According to DFT-HSE06, Zn3CdGe4As6Sb2 [P1, No. 1] has a computed Eg (direct) of 0.647 eV.
According to r2SCAN+rVV10, Zr3Se2Te4 [P-3m1] has an E_form of -1.22 eV atom⁻¹.
According to WC, SnPtS2Te2 [Imm2, No. 44] (uniaxial strain ∥ [010]: +2%, transverse dimensions constant) has a computed bandgap energy of 0.00 eV.
According to DFT-r2SCAN, WMo3VC5 [Amm2, No. 38] has a density of states N(E) averaged over approximately EF ± 0.2 eV of 0.377 states/eV per atom.
At the MN15 level, Ba2CuInO3S [P4/nmm, No. 129] shows a strong-absorption onset (α = 10 μm⁻¹) of 5.126 eV, a reflectance (589 nm) of 12.42 %, an index of refraction n for 589 nm light of 2.088, an optical extinction coefficient at a wavelength of 589 nm of 0.000, an index of refraction n for 193 nm light of 2.294 and an optical extinction coefficient at a wavelength of 193 nm of 0.620.
According to rVV10, C6H2F2N2O [P2_12_12_1, No. 19] has a bulk elastic modulus of 13 GPa.
At the DFT-PBEsol level, MnFeSn [Pnma] (-3.6% biaxial strain in the (001) plane) shows an average volume per atom of 13.9 A^3/atom.
According to MACE-MPA-0 (machine-learned potential), Mg2GeO4 [I-42d] (remark: without LO-TO splitting) has a highest optical phonon frequency at Γ of 714 cm-1. Experimentally, Mg2GeO4 (Fd-3m) has a highest zone-centre phonon of 777 cm⁻¹ (powder, Raman).
According to MACE-MPA-0 (machine-learned potential), MgZn2Te3 [Cc] has an average volume per atom of 31.4 A^3/atom.
According to PET-OMat-S+D3(BJ) (machine-learned potential), Sb2SSeTe [C2/m, No. 12] (-2% equibiaxial strain in (100)) has an E_strained − E_unstrained of 4.781 meV/atom and a direction-averaged in-plane stress σip (positive for tension) of -1.464 GPa.
At the DFT-PBEsol level, AuCu2Al [P4/mmm, No. 123] shows a C13 of 134.3 GPa, a C33 of 190.8 GPa, a C44 of 74.25 GPa, a ν_VRH of 0.356, a longitudinal sound speed in the polycrystalline material of 4.538 km/s and a S-wave velocity of the polycrystalline material of 2.146 km/s.
According to r2SCAN+D3(BJ)-ATM, Ga6AlAsSb6 [Imm2, No. 44] has an E_form of -0.25 eV atom⁻¹.
At the r2SCAN+rVV10 level, VPt3S8 [C2/m, No. 12] shows a density of states N(E) averaged over approximately EF ± 0.4 eV of 0.305 states/eV per atom, a spin polarisation in the vicinity of the Fermi level of 53.81 % and a maximum local spin moment of 1.408 μ_B.
According to DFT-PBEsol, KAlSeS [P-1, No. 2] (P-1 ordered phase, 71% dissimilar pairs) has a relative energy E_rel (reference: C2 ordering) of -0.641 meV/atom.
At the DFT-r2SCAN level, MgVN2 [R-3m, No. 166] (AFM stacking of FM (0001) layers) shows a density of states N(E) averaged over approximately EF ± 0.4 eV of 0.259 states/eV per atom, a maximum local spin moment of 0.898 μ_B and a total energy referenced to the ferromagnetically initialised calculation of -8.19 meV per V atom.
At the DFT-r2SCAN level, WIr2Ga [P4/mmm, No. 123] shows a density of states N(E) averaged over approximately EF ± 0.2 eV of 0.323 states/eV per atom, an average electron speed at the Fermi level of 7.191 10⁵ m/s, a VRH shear modulus G of 137.8 GPa, a VRH Young's modulus of 357.1 GPa, a C11 of 570.9 GPa and a C12 of 137.0 GPa.